{"formula": "dolomite-type B2CaO6Sn", "case": "at 6 GPa", "xc": "PBEsol", "static dielectric constant ε0": 9.1}
{"formula": "epsilon-NTa", "sg": "P-62m", "case": "-1.6% uniaxial strain along [0001]", "xc": "PBEsol", "volume per atom [A^3/atom]": 11.1, "experiment": "unstrained NTa (P-62m): volume = 11.34 Å³/atom (diffraction)"}
{"formula": "ordered GaTe0.25Se0.5S0.25", "sg": "P3m1", "xc": "PET-OMat-S+D3(BJ) (machine-learned potential)", "remark": "without LO-TO splitting", "highest optical phonon frequency at Γ [cm-1]": 314}
{"formula": "AgGaSSe", "sg": "P-6m2", "xc": "PBE+D3(BJ)", "electronic density of states near the Fermi level (within about 0.2 eV) [states/eV per atom]": 0.392}
{"formula": "As2Ni2SrTi", "sg": "R3m", "xc": "PET-OMat-S (machine-learned potential)", "lowest zone-center optical phonon frequency (negative if imaginary) [cm-1]": 72.13}
{"formula": "ClTl", "sg": "Fm-3m", "xc": "PBE", "lattice constant a [Å]": 6.526, "density [g/cm³]": 5.731, "mean NN distance [Å]": 3.263, "shortest Cl–X distance (X in the first shell) [Å]": 3.263, "distance from Cl to its farthest first-shell neighbor [Å]": 3.263, "experiment": "density = 6.37 g/cm³ (NaCl structure); ClTl (Fm-3m): a = 6.3 Å (film)"}
{"formula": "Ge2TiW", "sg": "Pmm2", "case": "-2.25% uniaxial strain along [001]", "xc": "PBEsol", "electronic density of states near the Fermi level (within about 0.2 eV) [states/eV per atom]": 0.411, "mean carrier speed at the Fermi energy [10⁵ m/s]": 5.950, "E_strained − E_unstrained [meV/atom]": 4.332, "uniaxial tensile stress (negative in compression) [GPa]": -3.985}
{"formula": "hexagonal BN", "case": "at 1.5 GPa", "xc": "LDA", "remark": "doubtful", "orientationally averaged effective hole mass (harmonic average) [m_e]": 0.864}
{"formula": "ordered Sc0.5In0.25Al0.25N", "sg": "Cmmm", "case": "-1% uniaxial strain along [100]", "xc": "LAK", "computed band gap [eV]": 1.58}
{"formula": "L12 NaPb3", "xc": "PBEsol", "lattice constant a [Å]": 4.849, "density [g/cm³]": 9.388, "mean NN distance [Å]": 3.429, "experiment": "a = 4.88 Å (fcc)"}
{"formula": "SeTe2Zn3", "sg": "I-4m2", "xc": "PBEsol", "remark": "doubtful", "⟨ε∞⟩": 8.677}
{"formula": "AlBN3Y", "sg": "P3m1", "xc": "GW (G₀W₀@PBE)", "computed band gap [eV]": 2.48}